Within PBEsol, a N atom occupying an O lattice site (site 1 of 4) in tungsten rhenium oxide (W2ReO9) (Cmmm) (1 in 18) is found to have a unit-cell edge length a of 7.437 Å, a lattice parameter b of 12.92 Å, a c lattice constant of 3.778 Å, a ⟨dNN⟩ (dopant site, 2-fold coordination) of 1.924 Å and a ΔV_atom/V_atom of 1.117 %.
Within PBE, barium sulfide (BaS2) (C2/c) is found to have a unit-cell edge length a of 9.312 Å, a lattice parameter b of 4.808 Å, a c lattice constant of 9.092 Å and a β (conventional cell) of 118.0 degrees. Experimentally, it has a = 9.299, b = 4.736, c = 8.993 Å (diffraction, on the paper's own axes).
SnSi2Ge3 (P3m1) was studied in r²SCAN, where its unit-cell edge length a equals 4.052 Å and its c lattice constant equals 9.973 Å.
Se substituting for Te in SnGeSTe (R3m) (1 in 7) was studied in r²SCAN, where its unit-cell edge length a equals 4.107 Å, its c lattice constant equals 21.88 Å, its ⟨dNN⟩ (dopant site, 3-fold coordination) equals 2.624 Å and its ΔV_atom/V_atom equals -0.947 %.
indium chromium oxide (InCrO3) (R3c) was studied in PBEsol, where its unit-cell edge length a equals 5.258 Å and its c lattice constant equals 13.62 Å.
manganese telluride (MnTe) (P63/mmc) was studied in PBEsol, where its unit-cell edge length a equals 3.994 Å and its c lattice constant equals 6.270 Å. In experiments on it, a = 4.132, c = 6.712 Å (NiAs type).
Within PBEsol, CuPt-ordered InAs0.5Sb0.5 (R3m) is found to have a unit-cell edge length a of 4.462 Å and a c lattice constant of 21.87 Å.
Within PBE, a Pb atom occupying a Sr lattice site in potassium strontium vanadium oxide (KSrVO4) (Pnma) (1 in 4) is found to have a unit-cell edge length a of 7.546 Å, a lattice parameter b of 5.955 Å, a c lattice constant of 10.10 Å, a ⟨dNN⟩ (dopant site, 7-fold coordination) of 2.665 Å and a ΔV_atom/V_atom of 0.691 %.
tin sulfide (SnS2) (Fd-3m) was studied in PBE, where its unit-cell edge length a equals 10.54 Å, its crystal density equals 4.144 g cm⁻³, its average nearest-neighbour interatomic distance equals 2.602 Å and its average distance from S to its 3 nearest neighbors equals 2.602 Å. As measured, SnS2 (α) has a density of 4.5 g/cm³.
Within PBEsol, a Bi atom occupying a Sn lattice site in NaCl-type SnSe (6.25% Bi) is found to have a unit-cell edge length a of 5.961 Å, a ⟨dNN⟩ (dopant site, 6-fold coordination) of 2.983 Å and a ΔV_atom/V_atom of 0.467 %.
Within PBE, ruthenium nickel germanide (RuNiGe2) (P21) is found to have a unit-cell edge length a of 4.752 Å, a lattice parameter b of 4.827 Å, a c lattice constant of 4.808 Å, a crystal density of 9.184 g cm⁻³, an average nearest-neighbour interatomic distance of 2.444 Å and a β (conventional cell) of 90.13 degrees.
Within PBEsol, an Al atom occupying a C lattice site (site 2 of 2) in GeC3O8 (C2) (1 in 6) is found to have a unit-cell edge length a of 6.267 Å, a lattice parameter b of 6.383 Å, a c lattice constant of 6.151 Å, a ⟨dNN⟩ (dopant site, 4-fold coordination) of 1.740 Å and a ΔV_atom/V_atom of 15.47 %.
Sc2O3 (P-3m1) was studied in PBEsol, where its unit-cell edge length a equals 3.356 Å, its c lattice constant equals 5.538 Å, its crystal density equals 4.240 g cm⁻³, its average nearest-neighbour interatomic distance equals 2.093 Å and its shortest interatomic distance d_min equals 2.022 Å. As measured, Sc2O3 (cubic, Ia-3) has a density of 3.85 g/cm³.
yttrium aluminum oxide (YAlO3) (R-3c) was studied in PBE, where its unit-cell edge length a equals 5.305 Å, its c lattice constant equals 12.75 Å, its crystal density equals 5.254 g cm⁻³, its average nearest-neighbour interatomic distance equals 1.975 Å and its average distance from Al to its 6 nearest neighbors equals 1.908 Å. When YAlO3 (orthorhombic, Pnma) is measured, the density is 5.35 g/cm³ (single crystal, undoped).
Within PBEsol, Pd2Au3Cu2Si3 (P2/m) is found to have a unit-cell edge length a of 5.822 Å, a lattice parameter b of 2.840 Å, a c lattice constant of 9.465 Å, a crystal density of 11.12 g cm⁻³, an average nearest-neighbour interatomic distance of 2.455 Å and a β (conventional cell) of 104.5 degrees.
Within PBEsol, rock-salt CsCl (Fm-3m) is found to have a unit-cell edge length a of 6.888 Å. In experiments on it, a = 7.1 Å (rock-salt, high-temperature phase, above 445 C).
Mo substituting for Nb in NbWS3Se (P3m1) (1 in 4) was studied in PBE+D3(BJ), where its unit-cell edge length a equals 3.235 Å, its c lattice constant equals 12.18 Å, its ⟨dNN⟩ (dopant site, 6-fold coordination) equals 2.472 Å and its ΔV_atom/V_atom equals -1.117 %.
Within PBEsol, RhAl3 (P-6m2) is found to have a unit-cell edge length a of 2.903 Å, a c lattice constant of 8.298 Å, a crystal density of 5.040 g cm⁻³, an average nearest-neighbour interatomic distance of 2.595 Å and a shortest interatomic distance d_min of 2.520 Å.
hexagonal close-packed Ti was studied in PBE, where its unit-cell edge length a equals 2.934 Å, its c lattice constant equals 4.641 Å, its crystal density equals 4.595 g cm⁻³, its average nearest-neighbour interatomic distance equals 2.873 Å and its shortest interatomic distance d_min equals 2.873 Å. When it is measured, a = 2.95, c = 4.68 Å (hcp (α), 293 K, X-ray diffraction) and the density is 4.5 g/cm³ (α, hexagonal).
Within LDA, rock-salt CdS (Fm-3m) is found to have a unit-cell edge length a of 5.333 Å, a crystal density of 6.325 g cm⁻³, an average nearest-neighbour interatomic distance of 2.667 Å and a shortest interatomic distance d_min of 2.667 Å. Experiment gives it a = 5.464 Å (powder). Experiment gives CdS (P63mc) a density of 4.82 g/cm³ (300 K).
A Sb atom occupying a Si lattice site in orthorhombic PtSi (Pnma) (12.5% Sb) was studied in PBE, where its unit-cell edge length a equals 5.838 Å, its lattice parameter b equals 3.667 Å, its c lattice constant equals 6.042 Å, its ⟨dNN⟩ (dopant site, 8-fold coordination) equals 2.799 Å and its ΔV_atom/V_atom equals 5.205 %.
ordered ZnS0.8Se0.2 (R3m) was studied in PBEsol, where its unit-cell edge length a equals 3.825 Å and its c lattice constant equals 46.99 Å.
A Sb atom occupying a Sn lattice site (next to 2 C) in Sn2Si2CGe3 (Pm) (12.5% Sb) was studied in PBEsol, where its unit-cell edge length a equals 5.522 Å, its lattice parameter b equals 3.967 Å, its c lattice constant equals 7.785 Å, its ⟨dNN⟩ (dopant site, 2-fold coordination) equals 2.349 Å and its ΔV_atom/V_atom equals 0.356 %.
Within PBE, a N atom occupying an O lattice site (site 1 of 6) in ordered Hf0.25Zr0.75O2 (Amm2) (6.25% N) is found to have a unit-cell edge length a of 3.614 Å, a lattice parameter b of 7.315 Å, a c lattice constant of 10.47 Å, a ⟨dNN⟩ (dopant site, 2-fold coordination) of 2.091 Å and a ΔV_atom/V_atom of 0.716 %.
zinc-blende CdSe was studied in PBEsol, where its unit-cell edge length a equals 6.090 Å, its crystal density equals 5.628 g cm⁻³, its average nearest-neighbour interatomic distance equals 2.637 Å and its average distance from Se to its 4 nearest neighbors equals 2.637 Å. In experiments on it, a = 6.1 Å (zincblende) and the density is 5.66 g/cm³ (zinc blende).
A Mg atom occupying a Zn lattice site in zincite (ZnO) (1 in 18) was studied in PBEsol, where its unit-cell edge length a equals 3.239 Å, its c lattice constant equals 5.222 Å, its ⟨dNN⟩ (dopant site, 4-fold coordination) equals 1.968 Å and its ΔV_atom/V_atom equals 0.013 %.
Within PBE, CuZnSSe (P3m1) is found to have a unit-cell edge length a of 3.813 Å, a c lattice constant of 6.535 Å, a crystal density of 4.843 g cm⁻³, an average nearest-neighbour interatomic distance of 2.334 Å and a shortest interatomic distance d_min of 2.299 Å.
TiMoSe2Te2 (P-6m2) was studied in rev-vdW-DF2, where its unit-cell edge length a equals 3.460 Å and its c lattice constant equals 13.61 Å.
Within PBEsol, Sb substituting for S in Cd2STe (P3m1) (under +3% of biaxial strain in the (0001) plane (on the ordered crystal's own axes), 11.1% Sb) is found to have a unit-cell edge length a of 4.477 Å, a c lattice constant of 7.032 Å, a ⟨dNN⟩ (dopant site, 4-fold coordination) of 2.771 Å and a ΔV_atom/V_atom of 1.031 %.
Within PBE, a Ga atom occupying a Si lattice site (next to 1 C) in GeSi3C3Sn (P3m1) (1 in 12) is found to have a unit-cell edge length a of 3.379 Å, a c lattice constant of 11.59 Å, an average nearest-neighbor distance at the doped site of 1.941 Å and a ΔV_atom/V_atom of 0.205 %.
S substituting for As (4-fold site) in In2Ga4N3As3 (Cm) (11.1% S) was studied in r²SCAN, where its unit-cell edge length a equals 12.84 Å, its lattice parameter b equals 3.690 Å, its c lattice constant equals 9.648 Å, its ⟨dNN⟩ (dopant site, 4-fold coordination) equals 2.524 Å and its ΔV_atom/V_atom equals -0.049 %.
Within r²SCAN, the Ag-In compound AgIn (Pm) is found to have a unit-cell edge length a of 5.472 Å, a lattice parameter b of 4.698 Å, a c lattice constant of 8.405 Å, a crystal density of 8.825 g cm⁻³, an average nearest-neighbour interatomic distance of 2.884 Å and a β (conventional cell) of 104.2 degrees.